First-principles data

RuBe2(10-10) slab (P6_3/mmc), film thickness 11.2 Å / PET-OMat-S (machine-learned potential) / γ_surf: 2.84 J m⁻²
DySI (Pmmn) / HSE06+D3(BJ) (remark: not the ground state; doubtful) / calculated band gap Eg: 3.25 eV
WScN3 (P2_1/m) / DFT-PBEsol / volume per atom: 13.8 A^3/atom
GaNiPt(110) slab (C2/m), film thickness 10.2 Å / DFT-r2SCAN / work function φ: 4.95 eV
CoTi4 (I4/m) / DFT-r2SCAN / volume per atom: 15.3 A^3/atom
In5N2PAs2(11-20) slab (R3m), film thickness 7.9 Å / DFT (LDA) (remark: doubtful: it includes the strain energy of another functional's geometry) / γ_surf: 0.51 J m⁻²
MnAsS4, neutral S on the As site (S_As) in a sheet, 36-atom host supercell / DFT (LDA) / work function φ: 5.68 eV
AlAg2(010) slab (P2_1/m), film thickness 10.4 Å / DFT (LDA) (remark: doubtful: it includes the strain energy of another functional's geometry) / γ_surf: 1.23 J m⁻²
GeTe2 (I-42d), (110) surface, 12.4 Å film / DFT-PBEsol / ionization potential (IP): 4.96 eV
ordered AgTe1.5S0.5(010) slab (Cc), film thickness 18.1 Å / DFT-HSE06 / calculated Eg^dir: 0.731 eV
SnRh2Y(10-10) slab (P6_3/mmc), film thickness 7.7 Å / PET-OMAD-S (machine-learned potential) / γ_surf: 1.71 J m⁻²
Zn2MgO3 (Cc), N substitutional on O (N_O) (site 1 of 3), substituted fraction x = 1/18 / DFT-HSE06 (remark: doubtful) / calculated largest energy gap near the Fermi level: 1.979 eV [observed: Zn2MgO3 (alloy, P63mc): band gap = 3.99 eV (film, optical transmission)]